Computed values

With PET-OMAD-S (machine-learned potential), we obtain for cubic osmium diselenide (OsSe2) (space group Pa-3) an isotropic aggregate VP of 5.126 km/s, a polycrystalline transverse sound velocity of 2.983 km/s and a Debye temperature ΘD from the average sound velocity of 380.1 K.
With DFT (PBEsol), we obtain for rock-salt magnesium selenide (shear strain of +1.8% between the [110] and [001] directions) an isotropic aggregate VP of 5.412 km/s, a polycrystalline transverse sound velocity of 3.234 km/s and a Debye temperature ΘD from the average sound velocity of 391.1 K.
Calculations on zinc-blende ZnSe with PET-OMAD-S (machine-learned potential) yield an isotropic aggregate VP of 4.308 km/s, a polycrystalline transverse sound velocity of 2.277 km/s and a Debye temperature ΘD from the average sound velocity of 269.0 K. As measured, it has a longitudinal speed of sound of 4.37 km/s, a transverse speed of sound of 2.46 km/s and a Debye temperature of 271 K (calorimetric, extrapolated to 0 K).
With DFT (PBEsol), we obtain for cubic VW3 (space group Fm-3m) an isotropic aggregate VP of 5.298 km/s, a polycrystalline transverse sound velocity of 2.778 km/s and a Debye temperature ΘD from the average sound velocity of 374.9 K.
Calculations on cubic Mo3Ag (space group Pm-3n) with MACE-MPA-0 (machine-learned potential) yield an isotropic aggregate VP of 5.881 km/s, a polycrystalline transverse sound velocity of 2.494 km/s and a Debye temperature ΘD from the average sound velocity of 333.3 K.
With GFN1-xTB (tight binding), we obtain for Cu4IBr3 (space group P-43m) an isotropic aggregate VP of 3.707 km/s, a polycrystalline transverse sound velocity of 1.629 km/s and a Debye temperature ΘD from the average sound velocity of 185.3 K.
With PET-OMAD-S (machine-learned potential), we obtain for A15 V3Ir (space group Pm-3n) an isotropic aggregate VP of 5.945 km/s, a polycrystalline transverse sound velocity of 3.201 km/s and a Debye temperature ΘD from the average sound velocity of 450.1 K. Experiment gives it a Debye temperature of 460 K (A15).
With DFT (r2SCAN), we obtain for cubic TiWTaAl (space group F-43m) an isotropic aggregate VP of 4.910 km/s, a polycrystalline transverse sound velocity of 2.355 km/s and a Debye temperature ΘD from the average sound velocity of 311.4 K.
With PET-OMAD-S (machine-learned potential), we obtain for B20 CoSi (space group P213) (at 3 GPa) an isotropic aggregate VP of 7.649 km/s, a polycrystalline transverse sound velocity of 4.244 km/s and a Debye temperature ΘD from the average sound velocity of 644.7 K. Measurements on CoSi (P213) at ambient pressure find a Debye temperature of 625 K (single crystal, from elastic constants, from measured low-temperature elastic constants).
With DFT (PBEsol), we obtain for tetragonal InAlP2 (space group P-4m2) (-1.6% uniaxial deformation along [110]) an isotropic aggregate VP of 5.866 km/s, a polycrystalline transverse sound velocity of 3.192 km/s and a Debye temperature ΘD from the average sound velocity of 374.7 K.
Calculations on half-Heusler magnesium silver antimonide (6 GPa) with PET-OMAD-S (machine-learned potential) yield an isotropic aggregate VP of 4.180 km/s, a polycrystalline transverse sound velocity of 1.756 km/s and a Debye temperature ΘD from the average sound velocity of 214.8 K. When MgAgSb (I-4c2) at ambient pressure is measured, the longitudinal speed of sound is 3.36 km/s and the transverse speed of sound is 1.715 km/s.
Calculations on cubic zinc(II) sulfide (+0.8% biaxial strain parallel to (001)) with DFT (PBEsol) yield an isotropic aggregate VP of 5.431 km/s, a polycrystalline transverse sound velocity of 2.867 km/s and a Debye temperature ΘD from the average sound velocity of 356.0 K. In the lab, unstrained ZnS (F-43m) shows a transverse speed of sound of 2.776 km/s (295 K, Voigt-Reuss-Hill average of measured elastic constants). In the lab, unstrained ZnS (sphalerite, F-43m) shows a longitudinal speed of sound of 5.38 km/s (isotropic polycrystal average). In the lab, unstrained ZnS (zincblende, F-43m) shows a Debye temperature of 339 K (calorimetric, low-temperature limit).
Calculations on fcc platinum (2.5 GPa) with PET-OMAD-S (machine-learned potential) yield an isotropic aggregate VP of 3.926 km/s, a polycrystalline transverse sound velocity of 1.404 km/s and a Debye temperature ΘD from the average sound velocity of 193.2 K. Experimentally, Pt (Fm-3m) at ambient pressure has a longitudinal speed of sound of 3.96 km/s (polycrystal, 293 K), a transverse speed of sound of 1730 m/s, or 1.73 km/s (293 K) and a Debye temperature of 240 K (compiled low-temperature limit).
Calculations on tetragonal Al2PAs (space group P-4m2) (+2% biaxial strain parallel to (001)) with DFT (PBEsol) yield an isotropic aggregate VP of 6.554 km/s, a polycrystalline transverse sound velocity of 3.744 km/s and a Debye temperature ΘD from the average sound velocity of 441.9 K.
Calculations on periclase (magnesia) (3 GPa) with PET-OMAD-S (machine-learned potential) yield an isotropic aggregate VP of 9.829 km/s, a polycrystalline transverse sound velocity of 6.047 km/s and a Debye temperature ΘD from the average sound velocity of 947.4 K. Experiment gives MgO (periclase, Fm-3m) at ambient pressure a Debye temperature of 946 K (single crystal). Experiment gives MgO (rock salt, Fm-3m) at ambient pressure a longitudinal speed of sound of 9.71 km/s (polycrystal) and a transverse speed of sound of 6.046 km/s (298 K, Hill average from single-crystal constants, ultrasonic pulse).
With DFT (PBEsol), we obtain for B2 YZn an isotropic aggregate VP of 4.401 km/s, a polycrystalline transverse sound velocity of 2.446 km/s and a Debye temperature ΘD from the average sound velocity of 290.4 K. In the lab, it shows a Debye temperature of 307 K (from the elastic constants, on a single crystal).
With DFT (PBEsol), we obtain for cubic Cu4I3Br (space group P-43m) an isotropic aggregate VP of 3.442 km/s, a polycrystalline transverse sound velocity of 1.603 km/s and a Debye temperature ΘD from the average sound velocity of 183.4 K.
Calculations on TaWNb2 (space group Fm-3m) with PET-MAD-S 1.6 (machine-learned potential) yield an isotropic aggregate VP of 3.970 km/s, a polycrystalline transverse sound velocity of 1.804 km/s and a Debye temperature ΘD from the average sound velocity of 233.1 K.
Calculations on cubic Ru4TiAl3 (space group Im-3m) with DFT (PBEsol) yield an isotropic aggregate VP of 6.680 km/s, a polycrystalline transverse sound velocity of 3.616 km/s and a Debye temperature ΘD from the average sound velocity of 505.8 K.
With DFT (PBEsol), we obtain for KH (space group Fm-3m) an isotropic aggregate VP of 4.470 km/s, a polycrystalline transverse sound velocity of 2.731 km/s and a Debye temperature ΘD from the average sound velocity of 322.1 K.
With DFT (PBEsol), we obtain for cubic PtCu3 (space group Pm-3m) (3 GPa) an isotropic aggregate VP of 4.769 km/s, a polycrystalline transverse sound velocity of 2.233 km/s and a Debye temperature ΘD from the average sound velocity of 325.4 K.
Calculations on trigonal Mg3Lu2Sc (space group P-3m1) with DFT (PBEsol) yield an isotropic aggregate VP of 3.966 km/s, a polycrystalline transverse sound velocity of 2.228 km/s and a Debye temperature ΘD from the average sound velocity of 255.7 K.
With DFT (PBEsol), we obtain for B2AsSb (space group P-4m2) (+3% biaxial strain in the (100) plane) an isotropic aggregate VP of 6.356 km/s, a polycrystalline transverse sound velocity of 4.154 km/s and a Debye temperature ΘD from the average sound velocity of 532.3 K.
With PET-OMAD-S (machine-learned potential), we obtain for rock-salt calcium selenide (space group Fm-3m) an isotropic aggregate VP of 4.819 km/s, a polycrystalline transverse sound velocity of 2.874 km/s and a Debye temperature ΘD from the average sound velocity of 322.8 K.
With DFT (PBE), we obtain for rock-salt LiCl (space group Fm-3m) an isotropic aggregate VP of 5.350 km/s, a polycrystalline transverse sound velocity of 3.145 km/s and a Debye temperature ΘD from the average sound velocity of 403.2 K. In experiments on it, the longitudinal speed of sound is 5.26 km/s (298 K), the transverse speed of sound is 3.058 km/s (NaCl structure, polycrystal, derived from elastic constants and density, VRH average) and the Debye temperature is 422 K (calorimetric, low-temperature limit).
Calculations on zinc-blende cadmium telluride (space group F-43m) (-1% biaxial strain parallel to (001)) with DFT (PBEsol) yield an isotropic aggregate VP of 3.232 km/s, a polycrystalline transverse sound velocity of 1.541 km/s and a Debye temperature ΘD from the average sound velocity of 159.3 K. In the lab, unstrained CdTe (cubic, F-43m) shows a Debye temperature of 162 K (300 K). In the lab, unstrained CdTe (zincblende, F-43m) shows a longitudinal speed of sound of 3.35 km/s and a transverse speed of sound of 1.7 km/s (300 K).
Calculations on rock-salt strontium sulphide with DFT (PBE) yield an isotropic aggregate VP of 5.066 km/s, a polycrystalline transverse sound velocity of 3.008 km/s and a Debye temperature ΘD from the average sound velocity of 327.5 K.
With DFT (PBEsol), we obtain for zinc-blende aluminum arsenide (space group F-43m) (+0.5% uniaxial deformation along [111]) an isotropic aggregate VP of 5.796 km/s, a polycrystalline transverse sound velocity of 3.277 km/s and a Debye temperature ΘD from the average sound velocity of 382.1 K. Experiment gives unstrained AlAs (F-43m) a longitudinal speed of sound of 5.7 km/s (approximate, derived from GaAs/AlAs superlattice line frequencies with elastic model, along growth axis, Raman folded acoustic phonons) and a Debye temperature of 416 K (single crystal).
Calculations on rock-salt yttrium monosulfide with PET-OMat-S (machine-learned potential) yield an isotropic aggregate VP of 5.210 km/s, a polycrystalline transverse sound velocity of 2.410 km/s and a Debye temperature ΘD from the average sound velocity of 292.5 K. As measured, YS (Fm-3m) has a longitudinal speed of sound of 5.79 km/s (from the elastic constants, on a single crystal), a transverse speed of sound of 3181 m/s (NaCl type, polycrystal) and a Debye temperature of 370 K (from elastic constants, calculated from measured sound velocities, sound velocity).
With DFT (LDA), we obtain for cubic HfNb3C4 (space group Pm-3m) an isotropic aggregate VP of 8.046 km/s, a polycrystalline transverse sound velocity of 4.840 km/s and a Debye temperature ΘD from the average sound velocity of 715.6 K.
With DFT (PBEsol), we obtain for cubic ruthenium diselenide (4.5 GPa) an isotropic aggregate VP of 6.201 km/s, a polycrystalline transverse sound velocity of 3.566 km/s and a Debye temperature ΘD from the average sound velocity of 460.1 K.
Calculations on cubic PbGe (space group F-43m) with PET-OMAD-S (machine-learned potential) yield an isotropic aggregate VP of 2.687 km/s, a polycrystalline transverse sound velocity of 1.199 km/s and a Debye temperature ΘD from the average sound velocity of 127.4 K.